Computed values

| compound | symmetry | case | functional | remark | result | experiment |
|---|---|---|---|---|---|---|
| Ni2Si3 | P-3m1 | - | GGA-PBE | - | D(E) averaged from about 0.2 eV below to about 0.2 eV above E_F 0.472 states/eV per atom | - |
| TiVPbS₆ | - | isolated sheet | r²SCAN+rVV10 | - | D(E) averaged from about 0.2 eV below to about 0.2 eV above E_F 0.252 states/eV per atom | - |
| La2AgInSb4 | P-4m2 | - | GGA-PBE | - | D(E) averaged from about 0.2 eV below to about 0.2 eV above E_F 0.431 states/eV per atom | - |
| Au₄CuAl₅ | No. 187 | - | r²SCAN+rVV10 | - | D(E) averaged from about 0.2 eV below to about 0.2 eV above E_F 0.359 states/eV per atom | - |
| ordered NiGe₀.₅Si₀.₅ | No. 25 | - | GGA-PBEsol | - | D(E) averaged from about 0.2 eV below to about 0.2 eV above E_F 0.311 states/eV per atom; average electron speed at the Fermi level 5.862 10⁵ m/s | - |
| NiIn₂SnO₆ | No. 187 | - | LDA+U | doubtful: the k-mesh, or the interpolation on it, may be too coarse | D(E) averaged from about 0.2 eV below to about 0.2 eV above E_F 0.125 states/eV per atom | - |
| B1 TiC | - | - | GGA-PBE | - | D(E) averaged from about 0.2 eV below to about 0.2 eV above E_F 0.150 states/eV per atom; Hill-averaged shear modulus G_H 179.8 GPa; Young's modulus (Voigt–Reuss–Hill average) 435.1 GPa; elastic modulus C11 513.0 GPa; elastic modulus C12 118.5 GPa; elastic modulus C44 169.0 GPa | shear modulus = 186 GPa (single crystal, 298 K), Young's modulus = 430 GPa (whisker), C11 = 500 GPa (cubic, single crystal, 298 K), C12 = 113 GPa, C44 = 178.8 GPa |
| HfVO₄ | No. 65 | -0.8% [100] uniaxial strain | GGA-PBE | - | D(E) averaged from about 0.2 eV below to about 0.2 eV above E_F 0.488 states/eV per atom; spin polarization around the Fermi energy 100 %; largest on-site spin moment 1.039 Bohr magnetons; strain energy 0.498 meV/atom; σ_uniaxial (tensile > 0) -2.626 GPa | - |
| delta-WN | - | - | GGA-PBEsol | - | D(E) averaged from about 0.2 eV below to about 0.2 eV above E_F 0.487 states/eV per atom; average electron speed at the Fermi level 7.383 10⁵ m/s | - |
| SrPbO₃ | No. 156 | - | GGA-PBE | doubtful | D(E) averaged from about 0.2 eV below to about 0.2 eV above E_F 0.060 states/eV per atom | - |
| Nb₃Ga₂ | No. 127 | same cell size and shape as Zr₃Ga₂ | DFT-LDA | - | D(E) averaged from about 0.2 eV below to about 0.2 eV above E_F 0.490 states/eV per atom | - |
| MoGeSi | I4mm | +2% biaxial strain in the (001) plane | r²SCAN | doubtful | D(E) averaged from about 0.2 eV below to about 0.2 eV above E_F 0.080 states/eV per atom | - |
| CSi7 | P-4m2 | - | GGA-PBEsol | - | D(E) averaged from about 0.2 eV below to about 0.2 eV above E_F 0.059 states/eV per atom; Hill-averaged shear modulus G_H 65.60 GPa; Young's modulus (Voigt–Reuss–Hill average) 163.7 GPa; elastic modulus C11 191.3 GPa; elastic modulus C12 57.10 GPa; elastic modulus C13 72.98 GPa | - |
| WC-type NbN | - | - | rev-vdW-DF2 | - | D(E) averaged from about 0.2 eV below to about 0.2 eV above E_F 0.119 states/eV per atom | - |
| PtMoS₂Te₂ | No. 156 | - | rVV10 | - | D(E) averaged from about 0.2 eV below to about 0.2 eV above E_F 0.583 states/eV per atom | - |
| V2O5 | I4/mmm | - | LAK | - | D(E) averaged from about 0.2 eV below to about 0.2 eV above E_F 0.222 states/eV per atom | - |
| SrTaNb₂O₆ | No. 38 | - | DFT-LDA | doubtful | D(E) averaged from about 0.2 eV below to about 0.2 eV above E_F 0.330 states/eV per atom | - |
| Ta2Ru3Ni3 | Pmmm | - | PBE+rVV10L | - | D(E) averaged from about 0.2 eV below to about 0.2 eV above E_F 0.906 states/eV per atom | - |
| MgAg₅P | No. 123 | - | GGA-PBE | - | D(E) averaged from about 0.2 eV below to about 0.2 eV above E_F 0.322 states/eV per atom | - |
| Ag₃Cu₃Al₂ | No. 166 | - | GGA-PBE | - | D(E) averaged from about 0.2 eV below to about 0.2 eV above E_F 0.271 states/eV per atom | - |
| Hg₂Cd₂O₃Te | No. 123 | - | GGA-PBE | doubtful | D(E) averaged from about 0.2 eV below to about 0.2 eV above E_F 0.201 states/eV per atom | - |
| VPtSi | No. 216 | same cell size and shape as VCoSi | GGA-PBEsol | - | D(E) averaged from about 0.2 eV below to about 0.2 eV above E_F 0.839 states/eV per atom; average electron speed at the Fermi level 2.429 10⁵ m/s; spin polarization around the Fermi energy 22.30 %; largest on-site spin moment 0.591 Bohr magnetons | - |
| TiGe₂ | No. 63 | - | GGA-PBE | - | D(E) averaged from about 0.2 eV below to about 0.2 eV above E_F 0.343 states/eV per atom; relative total energy (Fddd phase taken as zero) 10.66 meV/atom | - |
| VReS₂Te₂ | No. 187 | +0.75% biaxial strain parallel to (0001) | r²SCAN+rVV10 | - | D(E) averaged from about 0.2 eV below to about 0.2 eV above E_F 0.557 states/eV per atom | - |